Cu2HfSi2 (I4/mmm) was studied in r2SCAN+SOC, where its V/N equals 14 Å^3/atom. Within HSE06 hybrid DFT, the (100) surface of La3Cu2Zn7 (C2/m) (13.2 Å film) (remark: doubtful: it includes the strain energy of another functional's geometry) is found to have a surface energy per unit area of 0.9 J/m². Experimentally, SiO2 (P42/mnm) has an optical gap of 8.75 eV (single crystal, 290 K, optical absorption threshold). Within HSE06 hybrid DFT, stishovite (silicon dioxide) is found to have a calculated largest spacing between adjacent energy levels near the Fermi level of 7.783 eV and a calculated HOMO-LUMO energy gap ΔE_HL of 7.783 eV. Within r2SCAN meta-GGA, a gallium tantalate(110) slab (I41md) (11.6 Å thick) is found to have an electron affinity χ of 5.1 eV. Sn3CdTe4 (P4/mmm) was studied in MACE-MPA-0 (machine-learned potential), where its C44 equals 12.81 GPa, its polycrystalline Poisson's ratio ν (Hill average) equals 0.282, its polycrystalline longitudinal sound velocity equals 3.172 km s⁻¹, its transverse acoustic velocity v_T in polycrystalline form equals 1.747 km s⁻¹ and its Debye temperature derived from elastic moduli equals 183.0 K. Within HSE06 hybrid DFT, MgMnRhPt (F-43m) is found to have an electronic DOS in a window of about ±0.2 eV centered on the Fermi energy of 0.222 states/eV per atom, a spin polarization near the Fermi level of -22.98 % and a maximum local spin moment of 4.259 μ_B. The (100) surface of ZrNi2Si2 (I4/mmm) (9.3 Å film) was studied in DFT (PBEsol), where its electronic DOS in a window of about ±0.2 eV centered on the Fermi energy equals 0.723 states/eV per atom. A neutral vacant Ba site (VBa) in Bi5GaBa2 (I4mm) (cell size N_atoms = 32) was studied in r2SCAN meta-GGA, where its electronic DOS in a window of about ±0.4 eV centered on the Fermi energy equals 0.490 states/eV per atom. Sc6Pd5In (C2/m) was studied in HSE06 hybrid DFT, where its electronic DOS in a window of about ±0.4 eV centered on the Fermi energy equals 0.514 states/eV per atom. Hg substituting for Cd in double perovskite Ba2CdWO6 (Fm-3m) (1 in 4) was studied in DFT-LDA (remark: doubtful: it includes the strain energy of another functional's geometry), where its ΔE_sub equals 2.3 eV. Sb replacing Cd (SbCd) (site 3 of 3) in Cd4STe3 (Pmn21) (1/16 substitution) was studied in r2SCAN+D3(BJ)-ATM, where its calculated largest spacing between adjacent energy levels near the Fermi level equals 0.790 eV and its calculated HOMO-LUMO energy gap ΔE_HL equals 0.388 eV. Within HSE12s, a neutral O vacancy in Sc3InO (Pm-3m) (35-atom cell) is found to have an electronic DOS in a window of about ±0.4 eV centered on the Fermi energy of 0.672 states/eV per atom. a potassium tribromide(11-20) slab (R-3m) (10.6 Å thick) was studied in LAK, where its ionization potential (IP) equals 6.5 eV. Cu replacing Ni (CuNi) (next to 3 Fe and 9 Ni) in Ni4Co3Fe3 (P3m1) (x_Cu = 6.25%) was studied in DFT (PBEsol), where its lattice parameter a equals 2.462 angstrom, its c-axis length equals 20.21 angstrom, its average distance from the impurity site to the 12 nearest atoms equals 2.472 angstrom and its relative change in mean atomic volume equals 0.209 %. The (100) surface of Ta3NbN4 (Imm2) (4.4 Å film) was studied in DFT (PBEsol), where its mean nearest-neighbor separation equals 2.096 angstrom, its extent of the slab's atomic coordinates along the surface normal equals 2.795 angstrom and its minimum nearest-neighbour distance equals 2.040 angstrom. FeCr4Nb5 (P4/mmm) was studied in DFT (PBEsol), where its electronic DOS in a window of about ±0.2 eV centered on the Fermi energy equals 0.750 states/eV per atom, its spin polarization near the Fermi level equals 2.41 %, its shear modulus (VRH average) equals 67.93 GPa, its VRH-averaged elastic modulus E equals 184.9 GPa, its C11 equals 381.4 GPa and its C12 equals 147.5 GPa. Bi replacing Zr (BiZr) in PdZrSi (Pnma) (1/8 substitution) was studied in r2SCAN+D3(BJ), where its ΔE_sub equals 4.3 eV. Within PET-OMAD-S (machine-learned potential), Pb replacing Bi (PbBi) in BiTl2ScS4 (P2/m) (1/4 substitution) is found to have a ΔE_sub of 0.2 eV. Within r2SCAN meta-GGA, the neutral N interstitial (N_i) in Au2RuZr (P4/mmm) (relative to the pure elements, supercell of 32 atoms) is found to have a ΔE_f of 1.0 eV. A neutral vacant C site (VC) (next to 1 Hf, 3 W and 2 Zr) in W2ZrHfC4 (C2/m) (cell size N_atoms = 32) was studied in HSE06 hybrid DFT, where its electronic DOS in a window of about ±0.4 eV centered on the Fermi energy equals 0.246 states/eV per atom. Within r2SCAN meta-GGA, I substituting for S (next to 2 Cu and 2 Zr) in a sheet of Cu2ZrS3 (1 in 18) is found to have a lattice parameter a of 3.648 angstrom, a length of lattice vector b of 11.05 angstrom, a thickness between the outermost atoms of 3.555 angstrom, an average distance from the impurity site to the 4 nearest atoms of 2.861 angstrom and a ΔA_atom/A_atom of 0.404 %. Within HSE06 hybrid DFT, a neutral In vacancy in ScCo2In (P4/mmm) (32-atom cell) is found to have an electronic DOS in a window of about ±0.4 eV centered on the Fermi energy of 0.357 states/eV per atom. Within HSE06 hybrid DFT, Ba2TiMnSe6 (P-3m1) (remark: not the ground state) is found to have an electronic DOS in a window of about ±0.2 eV centered on the Fermi energy of 0.123 states/eV per atom, a spin polarization near the Fermi level of 76.02 % and a maximum local spin moment of 3.510 μ_B. AgNCO (R-3) was studied in DFT-LDA, where its calculated largest spacing between adjacent energy levels near the Fermi level equals 2.797 eV and its calculated HOMO-LUMO energy gap ΔE_HL equals 2.797 eV. an In3Ti4Hf2(100) slab (C2/m) (13.8 Å thick) was studied in r2SCAN meta-GGA, where its electronic DOS in a window of about ±0.2 eV centered on the Fermi energy equals 0.871 states/eV per atom. Within HSE06 hybrid DFT, a Sc2SbSe(001) slab (Pnma) (20.2 Å thick) is found to have a work function Φ of 2.5 eV. Within r2SCAN+D3(BJ), Bi replacing Pt (BiPt) in 1T-platinum diselenide (1/9 substitution) is found to have a lattice parameter a of 3.737 angstrom, a c-axis length of 5.567 angstrom, an average distance from the impurity site to the 6 nearest atoms of 2.776 angstrom and a relative change in mean atomic volume of 6.192 %. A neutral O interstitial in TlNiGaF6 (P312) (27-atom cell, from the pure elements) was studied in DFT-LDA (remark: doubtful: it includes the strain energy of another functional's geometry), where its ΔE_f equals 1.6 eV. Within HSE06 hybrid DFT, a neutral S-on-Se antisite defect (SSe) (site 3 of 3) in ZnHgSSe (Cm) (relative to the pure elements, supercell of 48 atoms) (remark: doubtful: it includes the strain energy of another functional's geometry) is found to have a ΔE_f of -0.1 eV. Cd substituting for In in CuInTe2 (I-42d) (1 in 8) was studied in PET-OMat-S (machine-learned potential), where its ΔE_sub equals 0.0 eV. a NiMgO3(100) slab (Pnma) (10.2 Å thick) was studied in HSE06 hybrid DFT, where its calculated band gap E_g equals 1.2 eV. A neutral vacant As site (VAs) (site 1 of 4) in AlIn5As4Sb2 (P1) (relative to the pure elements, supercell of 24 atoms) was studied in DFT (PBEsol), where its ΔE_f equals 2.0 eV.